First-principles data

When hexagonal Cs3MnNi2F9 [P6_3/mmc] is calculated with PBE+U, the average volume per atom is 16.5 Å3/atom.
We ran DFT (PBEsol) on rhombohedral RuCo3Si8 [R-3m] (+1.2% biaxial strain in the (0001) plane) and found that its average volume per atom is 13.2 Å3/atom.
We ran DFT (PBE) on tetragonal Ta2NbCo9 [P4/mmm] (at 5 GPa) and found that its average volume per atom is 11.7 Å3/atom.
We ran rev-vdW-DF2 on orthorhombic WMo3S8 [Pmm2] (+2% biaxial strain in the (010) plane) and found that its average volume per atom is 18.5 Å3/atom.
Experimentally, InS (Pnnm) has a volume of 23.29 Å³/atom (diffraction). When orthorhombic InS [Pnnm] is calculated with PW91 (remark: doubtful: it relaxed to a cell whose proportions differ from the given one's by over 8%), the average volume per atom is 25.7 Å3/atom.
Experimentally, unstrained TaRu (P4/mmm) has a volume of 15.79 Å³/atom (diffraction). When TaRu [P4/mmm] (+1.2% uniaxial strain along [100]) is calculated with PET-OMAD-S (machine-learned potential), the average volume per atom is 15.5 Å3/atom.
We ran r2SCAN meta-GGA on tetragonal TiWO5 [I4mm] and found that its average volume per atom is 17.3 Å3/atom.
We ran rigid-ion Morse (force field) on rhombohedral Mg2TiSiO6 [R3] (-0.8% biaxial strain in the (10-10) plane) and found that its average volume per atom is 9.8 Å3/atom.
When CO2 (Pa-3) at ambient pressure is measured, the volume is 14.82 Å³/atom (150 K, diffraction). When CO2 [P6222] (at 3 GPa) is calculated with r2SCAN meta-GGA, the average volume per atom is 7.9 Å3/atom.
We ran PET-MAD-S 1.6 (machine-learned potential) on monoclinic SnPbSeTe [Pm] and found that its average volume per atom is 32.0 Å3/atom.
Experimentally, unstrained NaMgAs (P4/nmm) has a volume of 23.18 Å³/atom (diffraction). We ran PBE+D3(BJ) on tetragonal NaMgAs [P4/nmm] (-2.4% biaxial strain in the (001) plane) and found that its average volume per atom is 21.5 Å3/atom.
We ran DFT (PBE) on orthorhombic IrNiSi2 [Pmn2_1] (+1.5% biaxial strain in the (001) plane) and found that its average volume per atom is 13.8 Å3/atom.
When monoclinic In3PAsSb [Cm] is calculated with DFT (PBE), the average volume per atom is 31.1 Å3/atom.
When rhombohedral NaTlF4 [R-3m] is calculated with DFT (PBE), the average volume per atom is 14.5 Å3/atom.
When tetragonal Ba2ZrTiO6 [P4/mmm] (+3% biaxial strain in the (001) plane) is calculated with rigid-ion Morse (force field), the average volume per atom is 14.4 Å3/atom.
When KLaSn2O6 [P4/mmm] (-1.6% biaxial strain in the (100) plane) is calculated with MACE-MPA-0 (machine-learned potential), the average volume per atom is 13.5 Å3/atom.
Experiment gives VB2 (P6/mmm) at ambient pressure a volume of 7.82 Å³/atom (diffraction). We ran MS2 on AlB2-type VB2 (at 16 GPa) and found that its average volume per atom is 7.4 Å3/atom.
In the lab, unstrained InP (F-43m) shows a volume of 25.27 Å³/atom (diffraction). We ran DFT (PBE) on zincblende InP [F-43m] (+1.2% biaxial strain in the (110) plane) and found that its average volume per atom is 26.7 Å3/atom.
We ran PET-OMAD-S (machine-learned potential) on MgCu2-type SrAl2 [Fd-3m] and found that its average volume per atom is 22.9 Å3/atom.
In the lab, Li2HOI (Pnma) shows a volume of 19.12 Å³/atom (diffraction). We ran SevenNet-l3i5 (machine-learned potential) on orthorhombic Li2HOI [Pnma] and found that its average volume per atom is 19.8 Å3/atom.
When rhombohedral TiVC2 [R-3m] is calculated with DFT (PBE), the average volume per atom is 9.5 Å3/atom.
We ran MACE-MPA-0 (machine-learned potential) on tetragonal In2NP [P-4m2] and found that its average volume per atom is 20.5 Å3/atom.
We ran PET-OMat-S (machine-learned potential) on orthorhombic Pb3Si5 [Pmm2] and found that its average volume per atom is 27.5 Å3/atom.
When trigonal NbSi2C3 [P3m1] is calculated with DFT (PBEsol), the average volume per atom is 11.6 Å3/atom.
When Lu2Ni3Si5 [Ibam] (-1% uniaxial strain along [010]) is calculated with DFT (PBE), the average volume per atom is 14.6 Å3/atom.
We ran DFT (PBEsol) on tetragonal HfTiO4 [I-4m2] (+3% uniaxial strain along [001]) and found that its average volume per atom is 12.7 Å3/atom.
When YInN2 [R-3m] is calculated with DFT (PBE), the average volume per atom is 13.8 Å3/atom.
We ran MACE-MPA-0 (machine-learned potential) on Sn2Ge2TeO [P4mm] and found that its average volume per atom is 23.6 Å3/atom.
When orthorhombic Ta2WMoP4 [Pmm2] (-0.5% uniaxial strain along [100]) is calculated with r2SCAN meta-GGA, the average volume per atom is 15.1 Å3/atom.
When trigonal Hf2TaSe6 [P-3m1] is calculated with vdW-DF, the average volume per atom is 27.1 Å3/atom.
When RuCo5Ni [Cm] (-1.2% uniaxial strain along [010]) is calculated with DFT (PBE), the average volume per atom is 11.3 Å3/atom.
We ran SevenNet-0 (machine-learned potential) on cubic Li2VNbO6 [Fm-3m] and found that its average volume per atom is 11.6 Å3/atom.